DFT results

1. TaW3CN3 (P3m1): PET-OMat-S (machine-learned potential) (remark: without LO-TO splitting) maximum zone-center phonon frequency (no LO-TO splitting) 704 cm⁻¹
2. BaSrZr2O6 (Imm2): GGA-PBEsol mean atomic volume 14.2 Å³ per atom
3. NaMnSiO4 (No. 62): PBE+U highest spin moment of any atom 3.900 μB
4. InGaS2 (No. 186): PBE+D3(BJ) m_e* 0.16 m₀
5. MgCdSe2 (P3m1), +1.5% biaxial strain in the (11-20) plane, other dimensions held: PET-OMat-S (machine-learned potential) total energy per atom referenced to zero strain 3.899 meV per atom, mean in-plane stress σ_∥ (positive = tensile) 1.431 GPa
6. NaCl-type BaO: r²SCAN mean atomic volume 21.6 Å³ per atom
7. InGaN2 (No. 187): WC density of states within about 0.2 eV of the Fermi energy 0.040 states/eV per atom
8. HfTiZr2O8 (No. 21): r²SCAN+rVV10 (remark: doubtful: it includes the strain energy of another functional's geometry) heat of formation -3.71 eV per atom
9. Ti2Al3C4 (No. 194): PET-OMAD-S (machine-learned potential) (remark: without LO-TO splitting) maximum zone-center phonon frequency (no LO-TO splitting) 895 cm⁻¹
10. Mo2GeSi3 (No. 39): GGA-PBEsol heat of formation -0.49 eV per atom
11. Ca2SnZrO6 (No. 225), under an applied pressure of 10 GPa: PBE0@PBE calculated direct band gap 6.618 eV
12. willemite-II Si3N4 (I-43d): PET-MAD-S 1.6+D3(BJ) (machine-learned potential) mean atomic volume 9.5 Å³ per atom [measured: Si3N4 (P63/m): volume 10.40 Å³/atom (295 K, diffraction)]
13. HfTi2TaSi4 (No. 47), under an applied pressure of 16 GPa: PET-OMat-S (machine-learned potential) mean atomic volume 14.3 Å³ per atom
14. Sr2Zr2O3S3 (No. 47): PBE0@PBE calculated direct band gap 2.973 eV
15. InGaAlAs3 (P3m1), -1.5% biaxial strain in the (0001) plane: GGA-PBE lattice parameter a 4.092 angstrom, lattice constant c 20.70 angstrom, mass per unit volume 4.828 g/cm3, mean NN distance 2.510 angstrom, distance from arsenic to the closest atom in its first coordination shell 2.492 angstrom, maximum first-shell bond length around arsenic 2.666 angstrom
16. In2TeSe, freestanding sheet, uniaxial strain of +2% in the sheet plane, transverse to the shortest primitive vector: LDA total energy per atom referenced to zero strain 2.088 meV per atom, uniaxial membrane stress (negative in compression) 0.958 N/m
17. NaFeSn2O6 (C2/c), spins alternating (001) planes: HSE calculated direct band gap 3.512 eV, highest spin moment of any atom 4.210 μB
18. GaInPSb (Pmm2): GGA-PBE mean atomic volume 28.1 Å³ per atom
19. B2NP (R3m), -1% biaxial strain in the (0001) plane: LDA minimum optical phonon frequency ω_min at the Γ point (imaginary modes negative) 291.5 cm⁻¹
20. L10 NiCu (No. 123), -0.8% equibiaxial strain in (001): EAM (force field) mean atomic volume 11.5 Å³ per atom
21. Sc3GaN (No. 221): MACE-MPA-0 (machine-learned potential) (remark: without LO-TO splitting) maximum zone-center phonon frequency (no LO-TO splitting) 431 cm⁻¹
22. WMoSe4 (No. 187), +2.25% equibiaxial strain in (0001), other strain components zero: GFN1-xTB (tight binding) (remark: without LO-TO splitting) maximum zone-center phonon frequency (no LO-TO splitting) 294 cm⁻¹
23. Mg6WTeO12 (No. 148): GGA-PBE (remark: doubtful: it includes the strain energy of another functional's geometry) heat of formation -2.26 eV per atom
24. Fe2Pt3Ni3 (No. 65), -3% uniaxial deformation along [010]: GGA-PBE calculated E_g 0.00 eV